First-principles data

tetragonal KMnP (space group P4/nmm, tetragonal), (1 0 0) face, 3.8 Å thick layer / DFT (PBE) (remark: not the ground state) / calculated bandgap 0.00 eV
rhombohedral TiCoGe₂Si₂ (space group R3m, rhombohedral), neutral cobalt on the titanium site, simulation box of 24 atoms / DFT (PBE) / average outward relaxation of the first-neighbor shell around the defect -0.040 Å / largest displacement of a host atom 0.116 Å
sphalerite (ZnS), (1 1 0) face, 17.1 Å thick layer / HSE06@PBE / ionization potential 6.86 eV; vs expt.: ionisation energy = 7.5 eV ((110) face, photoemission)
rhombohedral Au₅CuSn₆ (space group R3̄, rhombohedral), neutral gold monovacancy (site 3 of 3), simulation box of 24 atoms / DFT (r2SCAN) / density of electronic states g(E) within roughly 0.4 eV on either side of the Fermi level 0.349 states/eV per atom
BAs (space group P63/mmc) / DFT-LDA / mean atomic volume 17.5 Å³/atom; vs expt.: BAs (F-43m): volume = 13.63 Å³/atom (diffraction)
trigonal In₂AlN₃ (space group P3m1, trigonal), carbon on the nitrogen site (site 1 of 6), 16.7% C doping / DFT (PBE) (remark: doubtful) / total spin moment per cell 0.316 Bohr magnetons / maximum local spin moment 0.089 Bohr magnetons
SiV2MoO10 (space group P-4) / PET-MAD-S 1.6+D3(BJ) (machine-learned potential) / G_VRH 39.92 GPa / isotropic Young's modulus in the Voigt–Reuss–Hill (VRH) scheme 90.91 GPa / C11 150.1 GPa / C12 1.93 GPa / C13 19.12 GPa / C33 44.48 GPa
B27 FeB, (0 1 0) face, 8.8 Å thick layer / PW91 / vacuum work function 4.79 eV; vs expt.: FeB (Pnma): work function = 3.6 eV
tetragonal Sr₂HfSnO₆ (space group I4/m, tetragonal), (1 0 0) face, 5.7 Å thick layer / DFT (PBEsol) / electron affinity 2.49 eV
rhombohedral GaAl₅N₆ (space group R3, rhombohedral), neutral nitrogen monovacancy (site 4 of 4), 48-atom supercell, elemental reference states / MACE-MPA-0 (machine-learned potential) / E_form 4.61 eV
orthorhombic CrGaS₂Br₂ (space group Pmm2, orthorhombic) / DFT-LDA (remark: doubtful: the gap is so narrow that the bands may be inverted) / electron effective mass m* 0.25 m0
tetragonal Ba₂HfTaO₆ (space group P4/mmm, tetragonal), phosphorus on the oxygen site (next to 1 Hf and 1 Ta), site fraction 1/18 / DFT (PBE) (remark: doubtful) / ΔE_sub 5.47 eV
CuPt-ordered InGaAs2 (space group R3m), Pb substituting for Ga, 1 in 7 / PET-OMAD-S (machine-learned potential) / ΔE_sub 1.14 eV
tetragonal Th₂Cu (space group I4/mcm, tetragonal), (1 0 1) face, 11.1 Å thick layer / PET-MAD-S 1.6 (machine-learned potential) / γ_surf 1.30 J m-2
orthorhombic PbSnTe₂ (space group Pmma, orthorhombic), indium on the lead site, 12.5% In doping / DFT (PBEsol) / cell length a 7.788 Å / b 4.390 Å / lattice constant c 7.616 Å / ⟨d⟩ from the doped site to its 6 NNs 3.217 Å / per-atom volume change ΔV/V0 -0.673 %
trigonal Co₂Cu (space group P3̄m1, trigonal) / MEAM (force field) (remark: without LO-TO splitting) / highest phonon wavenumber at q = 0 (without LO–TO splitting) 246 cm⁻¹